Task: estimate the hybrid DFT (HSE06) result for monoclinic TaNbV$_3$ (No. 8) (at p = 6 GPa).
Answer: N(E) within ~0.2 eV of E$_F$ 0.910 states/eV per atom

Task: estimate the DFT (r2SCAN) result for tetragonal MgCdSi$_2$P$_4$ (No. 82).
Answer: density 3.133 g/cm³, avg. NN distance r$_{NN}$ 2.327 angstrom, cell parameter a 5.697 angstrom, c lattice constant 10.35 angstrom, mean nearest-neighbour (NN) distance of magnesium for a coordination number of 4 2.532 angstrom and mean nearest-neighbour (NN) distance of cadmium for a coordination number of 4 2.575 angstrom

Q: What does SevenNet-l3i5+D3(BJ) (machine-learned potential) give for SbBr3 (P-1) (at 1 GPa)?
A: The V/N is 31.5 A^3/atom.
As measured, SbBr3 (P212121) at ambient pressure has a volume of 34.39 Å³/atom (diffraction).

Q: What does DFT (r2SCAN) give for rhombohedral Cd$_4$HgS$_2$Se$_3$ (No. 160)?
A: The calculated direct band gap is 0.491 eV.